r²SCAN+rVV10 run on In2HgSe3S (R-3m) finished: bulk modulus = 65 GPa
r2SCAN meta-GGA run on TaZr2C2N (P-3m1) finished: formation energy = -1.27 eV per atom
r2SCAN meta-GGA run on Bi5La3O12 (I-43m), neutral Vac_{Bi} defect finished: change of the net moment by a vacancy = 1 μB
r2SCAN meta-GGA run on Au2Pt4NiCo2 (C2/m) finished: magnetic moment = 0.00 μB per atom
r²SCAN+rVV10 run on petzite AuAg3Te2 finished: density = 9.25 g/cm³, energy above competing phases = 2 meV/atom, cohesive energy = 3.13 eV/atom; vs experiment: density = 9.1 g/cm³ (petzite)
r2SCAN meta-GGA run on Ni4Ga2Ge5 (R-3m), (0001) surface, no spin finished: work function = 4.53 eV
r2SCAN meta-GGA run on Ti5Si3C (P6_3/mcm) finished: shear modulus = 120 GPa, Young's modulus = 288 GPa
r²SCAN+rVV10 run on ZnV2O6 (Ccce) finished: volume = 11.6 Å³ per atom; vs experiment: ZnV2O6 (C2): volume = 11.07 Å³/atom (diffraction)